Simulation summary

Q: What does r²SCAN+U give for Pb$_2$MnSiO$_6$ (C2/c)?
A: The volume is 13.9 Å^3/atom.

Q: What does HSE06 hybrid DFT give for HgCdO$_2$ (C2/m)?
A: The theoretical band gap is 1.96 eV.

Task: estimate the r2SCAN meta-GGA result for LiAlS$_2$ (lithium aluminum disulfide) (R$\bar{3}$m).
Answer: volume 15.9 Å^3/atom

Task: estimate the r2SCAN meta-GGA result for Na$_2$Pt$_3$Tl$_2$ (P6/mmm).
Answer: volume 18.9 Å^3/atom

Task: estimate the r2SCAN meta-GGA result for LuSbO$_4$ (I4$_1$/a).
Answer: net magnetization 0.00 μB/atom

Q: What does r²SCAN+rVV10 give for Na$_2$Y$_2$PoSe$_3$ (R3m)?
A: The net magnetization is 0.00 μB/atom.

Task: estimate the HSE06+D3 result for PdTa2S6 (C2/m).
Answer: volume 18.2 Å^3/atom
As measured, it has a volume of 19.25 Å³/atom (diffraction).

Task: estimate the r2SCAN meta-GGA result for P3-type NaVS$_2$.
Answer: theoretical band gap 0.24 eV

Q: What does HSE06 hybrid DFT give for CuMnBr$_4$ (I$\bar{4}$)?
A: The net magnetization is 0.67 μB/atom.

Task: estimate the DFT (PBE) result for NaMnFeH7 (Imm2).
Answer: net magnetization 0.50 μB/atom

Task: estimate the r2SCAN meta-GGA result for CaPtGa (Pnma).
Answer: net magnetization 0.00 μB/atom

Q: What does r2SCAN meta-GGA give for Na$_2$ZnGe (P6$_3$/mmc)?
A: The crystallographic density D$_x$ is 3.56 g/cm3, the cohesive energy (E$_{coh}$) is 2.07 eV per atom and the Fermi-level density of states is 0.06 per eV per atom.